{"compound": "orthorhombic K2Ag2GeSe4", "space_group": "Fddd", "method": "r²SCAN", "shear modulus [GPa]": 10, "Young's modulus [GPa]": 26}
{"compound": "scheelite-type SrMoO4", "space_group": "I4_1/a", "method": "derived from HSE06, and from the study of doping limits (r2SCAN+rVV10, against HSE06's band edges)", "span between the two doping limits [eV]": 4.58}
{"compound": "rhombohedral CaHfSb2", "space_group": "R-3m", "system": "(10-14) surface", "method": "the study of adsorption in HSE06+D4 (starting from r2SCAN's structures)", "adsorption energy of H by HSE06+D4 [eV]": 0.46, "adsorption energy of S by HSE06+D4 [eV]": -0.96, "adsorption energy of H less that of S by HSE06+D4 [eV]": 1.42}
{"compound": "orthorhombic NaTbZnSe3", "space_group": "Cmcm", "method": "r2SCAN+rVV10", "volume [Å³/atom]": 24.6}
{"compound": "tetragonal ordered Cd0.5Zn0.5S", "space_group": "P-4m2", "method": "HSE", "calculated least direct gap [eV]": 2.54, "calculated band gap with spin-orbit coupling [eV]": 2.52}
{"compound": "monoclinic Ca4Au5Ge3", "space_group": "Cm", "method": "r²SCAN", "formation energy [eV/atom]": -0.78}
{"compound": "La3Ga4", "space_group": "R-3", "system": "(01-12) surface", "method": "r²SCAN", "surface energy [J/m2]": 0.86}
{"compound": "orthorhombic LaPS", "space_group": "Pnma", "method": "HSE", "magnetic moment [μB/atom]": 0.00}
{"compound": "monoclinic WP4", "space_group": "C2/c", "method": "r²SCAN", "magnetic moment [μB/atom]": 0.00}
{"compound": "trigonal CsCu3O2", "space_group": "P-3m1", "method": "HSE", "calculated band gap [eV]": 2.89}
{"compound": "stannite CuZn2InS4", "method": "an optimally tuned hybrid with spin-orbit coupling", "calculated band gap [eV]": 2.35}
{"compound": "orthorhombic Ba3CuZn3", "space_group": "Imm2", "system": "(001) surface", "method": "r²SCAN", "remark": "on the first side of (001), next to Ba and Zn", "barrier to splitting gaseous H2 in r2SCAN [eV]": 0.188, "transition-state energy for splitting H2 in r2SCAN [eV]": 0.19, "energy of H2's fragments side by side in r2SCAN [eV]": -0.75}
{"compound": "monoclinic ZrVO4", "space_group": "P2/c", "method": "r²SCAN", "magnetic moment [μB/atom]": 0.00}
{"compound": "tetragonal La2Mn2O3Se2", "space_group": "I4/mmm", "method": "r²SCAN", "density [g/cm³]": 6.09, "energy above competing phases [meV/atom]": -5, "cohesive energy [eV/atom]": 5.64}
{"compound": "monoclinic AgAuTe2Se2", "space_group": "P2/c", "method": "r2SCAN+rVV10", "bulk modulus [GPa]": 40}
{"compound": "AgIn31Te16Se32", "space_group": "Cm", "method": "r2SCAN+rVV10", "formation energy [eV/atom]": -0.54}
{"compound": "cubic CuNi2O4", "space_group": "Fd-3m", "method": "r²SCAN", "magnetic moment [μB/atom]": 0.14}
{"compound": "rhombohedral Mo3S3I", "space_group": "R-3", "method": "r2SCAN+rVV10", "shear modulus [GPa]": 27, "Young's modulus [GPa]": 70}
{"compound": "tetragonal U8TiSb8Te7", "space_group": "I4mm", "method": "r2SCAN+rVV10", "density [g/cm³]": 9.15, "energy above competing phases [meV/atom]": 168, "cohesive energy [eV/atom]": 4.59, "states at Fermi level [per eV per atom]": 0.51}
{"compound": "Cd7ZnTe8", "space_group": "F-43m", "method": "the study of doping limits (r2SCAN+rVV10, against HSE06's band edges)", "n-type doping limit below the conduction-band bottom [eV]": -0.16, "p-type doping limit above the valence-band top [eV]": -0.25, "lower doping limit [eV]": -0.25}
{"compound": "tetragonal Y3Si2", "space_group": "P4/mbm", "method": "r²SCAN", "remark": "the magnetic order is undecided", "magnetic moment [μB/atom]": 0.14}
{"compound": "Sc3Zr5N8", "space_group": "R-3m", "system": "compare: mixture", "method": "PBEsol against the same mixture relaxed again", "energy in PBEsol above the mixture of its competing phases [meV per atom]": 4}
{"compound": "orthorhombic HfNiGe", "space_group": "Pnma", "system": "temperature: 300", "method": "a constant relaxation time in r2SCAN with spin-orbit coupling", "Seebeck coefficient without doping at 300 K [μV/K]": -42}
{"compound": "orthorhombic Th2S3", "space_group": "Pnma", "system": "(101) surface", "method": "r²SCAN", "remark": "on (101), next to Th", "barrier to splitting adsorbed H2 in r2SCAN [eV]": 0.05, "energy of H2's fragments side by side in r2SCAN [eV]": -0.53, "transition-state energy for splitting H2 in r2SCAN [eV]": -0.15}
{"compound": "monoclinic Sc5HfN4", "space_group": "C2/m", "system": "(100) surface", "method": "r²SCAN", "adsorption energy of H by r2SCAN [eV]": -0.851}
{"compound": "monoclinic Tb3SnTe2", "space_group": "C2/c", "method": "r2SCAN+rVV10", "remark": "4f moments left out", "magnetic moment [μB/atom]": 0.00}
{"compound": "tetragonal AgAlSnTe4", "space_group": "I-4", "system": "neutral tellurium-site vacancy, Te-rich", "method": "r2SCAN+rVV10", "formation energy [eV]": 1.82}
{"compound": "monoclinic Hf2CoPd", "space_group": "C2/m", "method": "r²SCAN", "volume [Å³/atom]": 17.0}
{"compound": "tetragonal Nb4O5", "space_group": "P4_2/nmc", "system": "nickel interstitial", "method": "r²SCAN", "binding energy of one added Ni atom [eV]": -3.39, "volume that one added Ni atom takes up [Å³]": 8.9, "change of the cell's net moment with one Ni atom added [μB]": 0.00}
{"compound": "tetragonal Mg2Ir5GeB2", "space_group": "P4/mbm", "method": "r²SCAN", "density [g/cm³]": 14.20, "energy above competing phases [meV/atom]": -77, "cohesive energy [eV/atom]": 6.06, "states at Fermi level [per eV per atom]": 0.12}
{"compound": "CaAl2O4", "space_group": "P21/c", "method": "r2SCAN+rVV10", "volume [Å³/atom]": 12.3, "measured": "volume = 12.76 Å³/atom (diffraction)"}
{"compound": "K2W2O7", "space_group": "P21/c", "method": "r²SCAN", "density [g/cm³]": 5.78, "energy above competing phases [meV/atom]": -20, "cohesive energy [eV/atom]": 5.81}